tetragonal TlSe (I4/mcm, No. 140) by revPBE+D3 => v_L 2.37 km/s, transverse sound speed c_T 1.35 km/s, Debye temperature T_D 146 K; vs measured: Debye temperature 180 K (tetragonal)
pyrite-type PtSb2 (Pa-3) by AM05 => cell volume per atom 22.4 Å3/atom; vs measured: volume 22.28 Å³/atom (diffraction)
Pb₂NbO₂(SeO₃)₂Cl (P2₁, No. 4) by HSE06 => lattice parameter a 8.875 angstrom, lattice constant b 5.448 angstrom, c lattice constant 10.870 angstrom, β angle 113.01 degrees
GdPt (Pnma, No. 62) by r2SCAN => net magnetization 3.65 μB per atom; vs measured: net moment 3.35 μB/atom (at 4.2 K, from the spontaneous magnetisation)
Ga₂Sn₂S₅ (Pna2₁, No. 33) by HSE06, corrected for spin-orbit coupling => calculated band gap 2.32 eV; vs measured: Ga2Sn2S5 (orthorhombic): band gap 2.02 eV
Eu3In2P4 (Pnnm) by rVV10 => enthalpy of formation -0.88 eV/atom
Ni3S2 (R32) by revPBE => v_L 5.68 km/s, transverse sound speed c_T 3.01 km/s, Debye temperature T_D 417 K
hexagonal perovskite Ba₅Ta₄O₁₅ by LDA => electronic dielectric constant 4.89
Pb₃(B₃O₇)(NO₃) (Pnma, No. 62) by r²SCAN+D4 => enthalpy of formation -1.77 eV/atom
C15 TaV₂ by revTPSS => elastic stiffness coefficient c33 278 GPa, elastic stiffness coefficient c44 34.0 GPa, elastic stiffness coefficient c66 34.0 GPa
B1 CaSe by r2SCAN => highest zone-center phonon frequency with LO-TO splitting 265 cm⁻¹, ω_LO(q → 0) 265 cm⁻¹; vs measured: zone-centre LO phonon 220 cm⁻¹
K₂CuNbS₄ (Fddd, No. 70) by rev-vdW-DF2 => lattice parameter a 5.544 angstrom, lattice constant b 12.987 angstrom, c lattice constant 22.879 angstrom; vs measured: a = 5.585, b = 13.132, c = 23.126 Å (diffraction, on the paper's own axes)
layered LiVO₂ by MS2 => lattice parameter a 2.903 angstrom, c lattice constant 14.488 angstrom; vs measured: a = 2.83, c = 14.87 Å (298 K)
LiCu₃TiS₄ (P4̄3m, No. 215) by r2SCAN => calculated band gap 1.72 eV; vs measured: band gap 2.23 eV (powder, diffuse reflectance)
scheelite-type ZrGeO₄ by BLYP => incompressibility 187 GPa; vs measured: bulk modulus 238 GPa (high-pressure angle-dispersive powder X-ray diffraction)
foordite SnNb₂O₆ by optB86b-vdW => cell volume per atom 13.0 Å3/atom; vs measured: volume 12.87 Å³/atom (diffraction)
LuN (Fm-3m) by B3LYP => cell volume per atom 13.8 Å3/atom; vs measured: volume 13.53 Å³/atom (diffraction)
C1b MnPtSn by LDA => net magnetization 1.10 μB per atom; vs measured: saturation moment per atom 1.17 μB (C1b)
PbO-type FeTe by vdW-DF3-opt2 => enthalpy of formation -0.03 eV/atom
Eu₂ZnGe₂OS₆ (P4̄2₁m, No. 113) by revPBE+D3 => lattice parameter a 9.280 angstrom, c lattice constant 6.069 angstrom; vs measured: a = 9.397, c = 6.159 Å (powder XRD)
cubic perovskite BaTiO₃ by BEEF-vdW => lattice parameter a 4.034 angstrom; vs measured: a = 3.98 Å (E2_1 (perovskite type))
monoclinic Sr₂CaWO₆, using the r²SCAN-relaxed structure by G0W0 from r²SCAN, plus r²SCAN's shift by spin-orbit coupling => calculated smallest direct band-gap energy E_g,dir 5.23 eV; vs measured: band gap 3.6 eV (powder, diffuse reflectance)
CsB₃O₅ (P2₁2₁2₁, No. 19) by r²SCAN+rVV10 => lattice parameter a 6.545 angstrom, lattice constant b 8.540 angstrom, c lattice constant 8.403 angstrom; vs measured: a = 6.18, b = 8.48, c = 9.17 Å (diffraction, on the paper's own axes)
CsCl-type CsBr (Pm-3m) by rVV10 => orientation-averaged shear modulus G 10.6 GPa, E (polycrystalline average) 26.6 GPa, isotropic Poisson ratio ν 0.261, elastic stiffness coefficient c11 33.4 GPa, elastic stiffness coefficient c12 11.1 GPa, elastic stiffness coefficient c13 11.1 GPa; vs measured: shear modulus 8.6 GPa, Young's modulus 22 GPa, Poisson's ratio 0.26 (cubic, 293 K, polycrystal average from single-crystal data), C11 30.63 GPa (CsCl type, single crystal, 298 K), C12 8.27 GPa (CsCl type, single crystal, 286 K, adiabatic)
Tm2CdS4 (Fd-3m) by PBE+D3 => enthalpy of formation -1.74 eV/atom
Tl₂TeI₆ (P2₁/c, No. 14) by BEEF-vdW => cell volume per atom 46.7 Å3/atom; vs measured: volume 40.12 Å³/atom (diffraction)
alpha-WC by PBEsol => c lattice constant 2.828 angstrom; vs measured: a = 2.906, c = 2.837 Å (hexagonal WC, ceramic, X-ray diffraction)
LuNiC₂ (Amm2, No. 38) by PBE0 => cell volume per atom 11.5 Å3/atom
CsCl-type LaAg (Pm-3m) by r²SCAN+D4 => lattice parameter a 3.801 angstrom; vs measured: a = 3.78 Å (CsCl type, 298 K)
Li₂SiO₃ (Cmc2₁, No. 36) by r²SCAN+D3 => cell volume per atom 9.6 Å3/atom; vs measured: volume 9.83 Å³/atom (298 K, diffraction)
Mn₃Ta₂O₈ (I4₁/a, No. 88) by HSEsol => calculated smallest direct band-gap energy E_g,dir 3.73 eV
Sr(NO₃)₂ (Pa3̄, No. 205) by PBE+D3 => incompressibility 33 GPa; vs measured: bulk modulus 33.66 GPa (293 K, from ultrasonic elastic constants)